First-principles data

compound  space group  case  functional  result  experiment
Ca2Cl2CuO2  I4/mmm, #139  -  PBEsol  volume 16 Å³ per atom  volume 15.99 Å³/atom (diffraction)
GeMg2  Pnma, #62  +1.6% biaxial strain parallel to (001)  HSE06  computed band gap 0.0 eV  unstrained GeMg2 (cubic, Fm-3m): band gap 0.55 eV
CsS3  P-1, #2  -  PBEsol  lattice constant a 4.653 Å; lattice constant b 9.158 Å; lattice constant c 11.38 Å; density 3.159 g/cm³; mean distance to the nearest neighbour 2.410 Å  a = 4.658, b = 9.174, c = 11.537 Å (single crystal, 293 K, single-crystal X-ray diffraction, on the paper's own axes), density 3.076 g/cm³ (triclinic)
CoPd4Zn  P4/mmm, #123  -  SCAN+rVV10  density of states within about 0.2 eV of the Fermi level 0.570 states/eV per atom; spin polarisation near the Fermi level -44.47 %; largest spin moment on one atom 2.226 μB  -